First-principles data

compound  symmetry  system  measured  method  remark  result
Sr2RuTaO6  P4/mmm, #123  +2.25% uniaxial strain along [110], other dimensions held  -  PBEsol  -  density of states within about 0.2 eV of the Fermi level 0.272 states/eV per atom; spin polarisation near the Fermi level -37.78 %; largest spin moment on one atom 0.615 μB; energy relative to the unstrained cell 5.733 meV/atom; uniaxial stress, positive in tension 6.681 GPa
PtCu6  R-3m, #166  at 2.5 GPa  -  MEAM (force field)  -  volume 12.3 Å³ per atom
ZnTe  F-43m  +0.8% biaxial strain in the (001) plane  unstrained ZnTe (sphalerite, F-43m): band gap = 2.25 eV (at Γ)  PBE+D3(BJ)  -  calculated smallest direct gap 1.237 eV
NbN  Fm-3m, #225  -  shear modulus = 165 GPa (Voigt average of elastic constants measured by neutron scattering), Young's modulus = 360 GPa (cubic, 298 K), C11 = 608 GPa (295 K, neutron scattering), C12 = 134 GPa (295 K, neutron scattering), C44 = 117 GPa (295 K, neutron scattering), Poisson's ratio = 0.26 (sound velocity)  PET-MAD-S 1.6 (machine-learned potential)  -  shear modulus (Hill average) 74.48 GPa; Young's modulus (Hill average) 203.3 GPa; elastic constant C11 557.9 GPa; elastic constant C12 96.30 GPa; elastic constant C44 26.36 GPa; Poisson's ratio (Hill average) 0.365
MgHgSe2  P3m1, #156  -  -  PBE  -  formation energy -0.71 eV per atom
WCrO6  P4212, #90  -  -  PET-MAD-S 1.6 (machine-learned potential)  -  lowest optical phonon at the zone centre (negative if imaginary) -420.7 cm⁻¹
Se5S  P1  -2% uniaxial strain along [001]  -  LDA  -  volume 22.5 Å³ per atom
Ga7AlP6Sb2  Pm, #6  -  -  PBEsol  -  lattice constant a 9.457 Å; lattice constant b 3.951 Å; lattice constant c 9.457 Å; density 4.444 g/cm³; mean distance to the nearest neighbour 2.388 Å; β of the conventional cell 92.86 °
Al2PAs  Cc, #9  -  -  PET-OMAD-S (machine-learned potential)  -  volume 21.6 Å³ per atom
WNb2C3  P-3m1, #164  at 7.5 GPa  -  PBE  -  density of states within about 0.2 eV of the Fermi level 0.401 states/eV per atom
LaFeO3  Imma  -  LaFeO3 (Pnma): volume = 12.14 Å³/atom (275 K, diffraction)  MACE-MPA-0 (machine-learned potential)  -  volume 12.6 Å³ per atom
Zr3TiGaAl3  Pm, #6  -  -  PBE  -  density of states at the Fermi level 0.755 states/eV per atom
stannite-type Cu2HgSiTe4  -  -  -  PBE  doubtful: the gap is so narrow that the bands may be crossed or inverted  calculated band gap 0.09 eV
Cd4SSe3  P4/mmm, #123  -  -  rev-vdW-DF2  -  formation energy -0.51 eV per atom
PdNi  P-6m2, #187  -  -  PBEsol  -  bulk modulus 206 GPa
MnCd2S3  I-4m2, #119  on the lattice of MnHg2S3  -  PBEsol  -  magnetic moment 0.00 μB per atom
Al8NAs4Sb3  P3m1, #156  at 1.5 GPa  -  LDA  -  calculated band gap 0.00 eV
PtCuGa2  P4/mmm, #123  -  -  PBEsol  without LO-TO splitting  highest zone-center phonon 238 cm⁻¹
In3Ga3S2Se4  Cm  -  -  LDA  -  hole mass (harmonic mean over directions) 0.167 m_e
MnFe3  P4/mmm, #123  -  -  LDA  -  magnetic moment 1.75 μB per atom
Zr2TiPdSi4  Pm  -2.4% biaxial strain in the (001) plane  -  PBE  -  longest distance from Zr to its first shell of neighbours 3.248 Å; strain normal to the (001) plane 3.647 %
Mg6S5Se  P3m1  -  -  PBEsol  -  lowest optical phonon at the zone centre (negative if imaginary) 37.34 cm⁻¹; mean electronic relative permittivity 4.231; long-wavelength refractive index (mean over directions) 2.057; birefringence (extraordinary less ordinary index) 0.007
PbSnF2I2  P4mm, #99  -  -  LDA  -  formation energy -1.69 eV per atom
HfTiN2  P4/mmm, #123  +2% biaxial strain in the (001) plane  -  PBEsol  without LO-TO splitting  highest zone-center phonon 592 cm⁻¹
SnSiGeO6  P1, #1  +2.4% biaxial strain in the (010) plane, other dimensions held  -  PBEsol  doubtful  hole mass (harmonic mean over directions) 4.243 m_e
trigonal Se  P3221, #154  +1.6% biaxial strain in the (10-10) plane, other dimensions held  unstrained Se (P3221): highest zone-centre phonon = 237 cm⁻¹ (Raman-active A1 mode)  PBEsol+D3(BJ)  without LO-TO splitting  highest zone-center phonon 188 cm⁻¹
rock-salt CaSe  Fm-3m  -  -  r2SCAN  -  volume 26.2 Å³ per atom
W3TaSe6Te2  P-6m2, #187  -  -  rev-vdW-DF2  -  density 9.189 g/cm³; mean distance to the nearest neighbour 2.595 Å; lattice constant a 3.398 Å; lattice constant c 26.41 Å; mean distance from the Ta site to its 6 nearest neighbours 2.595 Å
C  -  two-dimensional structure, +4% uniaxial strain in its plane, at right angles to a shortest lattice vector, other dimensions held  -  LCBOP (force field)  -  lowest optical phonon at the zone centre (negative if imaginary) 830.2 cm⁻¹
Mn4Se3Te  Pmm2, #25  -  -  optB88-vdW+U  -  hole mass (harmonic mean over directions) 0.275 m_e; largest spin moment on one atom 4.431 μB
Pt3PdGeSi3  Pm, #6  at 16 GPa  -  PBEsol  -  density of states within about 0.2 eV of the Fermi level 0.219 states/eV per atom
NaSrP  P-62m, #189  -1% biaxial strain in the (0001) plane  -  PBE  -  strain normal to the (0001) plane 0.475 %